DFT results

[RPA@r2SCAN] RhIrMo2 in Pmm2 (remark: doubtful: it includes the strain energy of another functional's geometry): formation energy = -0.28 eV/atom
[r2SCAN+SOC] V2Nb2Ta in Cm: calculated band gap = 0.00 eV
[HSE06] Ca2SnGeSe4 in P2/m: calculated band gap = 1.50 eV
[SevenNet-l3i5 (machine-learned potential)] CuPd3Fe2 in P4/mmm, constrained to the Fe2Pd3Au lattice: lowest optical phonon at the zone centre (negative if imaginary) = 15.77 cm⁻¹
[HSE06] B1 InP (remark: without LO-TO splitting): highest zone-center phonon = 151 cm-1 [lab value: InP (zinc blende, F-43m): highest zone-centre phonon 302 cm⁻¹ (confocal micro-Raman)]
[HSE06] SnSc2O5 in Cmc2_1: volume = 11.8 Å³/atom
[LDA] Cu3Rh in Pmmm, constrained to the AuCu3 lattice: density of states within about 0.2 eV of the Fermi level = 0.989 states/eV per atom, mean Fermi velocity = 2.870 10⁵ m/s, largest spin moment on one atom = 0.000 μB
[HISS+SOC] Al4NiLaGe2 in R-3m, +2% (0001) biaxial strain: volume = 19.9 Å³/atom